First-principles data

| Crystal | Symmetry | System | Method | Remark | CBM depth below vacuum [eV] | experimental value |
|---|---|---|---|---|---|---|
| Tl4H3F | - | sheet | revPBE | doubtful | 3.21 | - |
| (11-20)-oriented trigonal ordered ZnS0.75Se0.25 surface | P3m1, no. 156 | 9.6 Å film | HSE | - | 3.10 | - |
| NaZnSb | - | film with its surfaces parallel to the (100) planes, about 11 Å thick, with K for the outermost Na | HSE | - | 2.53 | - |
| (001)-oriented cubic MgO surface | Fm-3m, no. 225 | 12.5 Å film | r²SCAN | - | 1.12 | MgO (Fm-3m): electron affinity 1 eV |
| β-GaS | P63/mmc | sheet, 4 layers | revPBE+D3 | - | 3.71 | - |
| (010)-oriented monoclinic ordered Mg0.5Zn0.5O surface | Cm, no. 8 | 5.0 Å film | LDA | - | 3.39 | - |
| alpha-LiAlO2 | R-3m | (11-20) surface, 8.5 Å film | PBEsol+D3(BJ) | - | 2.37 | - |
| BiSbTe3 | P21/m | sheet, 2 layers | LDA | - | 4.65 | - |
| hexagonal BP | P63/mmc, no. 194 | nanosheet, 3 layers | r²SCAN | - | 5.00 | - |
| (100)-oriented β-Ga2O3 surface | - | 18.2 Å film | r²SCAN | - | 4.82 | electron affinity 4 eV (single crystal, (100) face, photoemission spectroscopy) |
| (0001)-oriented β-Si3N4 surface | P63/m, no. 176 | 7.3 Å film | AM05 | - | 3.86 | Si3N4 (amorphous): electron affinity 2.1 eV |
| (11-20)-oriented CuPt-ordered InP0.5As0.5 surface | - | 6.3 Å film | GGA-PBE | - | 4.45 | - |
| (010)-oriented monoclinic In3Al2GaP3As3 surface | Cm, no. 8 | 12.3 Å film | GGA-PBEsol | - | 4.15 | - |
| (11-20)-oriented trigonal Mg3P2 surface | P-3m1, no. 164 | 10.3 Å film | GGA-PBE | - | 3.51 | - |
| wurtzite GaP | P63mc | (10-10) surface, 6.7 Å film | GGA-PBE | - | 3.77 | GaP (zincblende, F-43m): electron affinity 3.65 eV (300 K) |
| (001)-oriented monoclinic ordered Ge0.5Si0.5O2 surface | P21/c, no. 14 | 4.7 Å film | HSE06@PBE | - | 3.33 | - |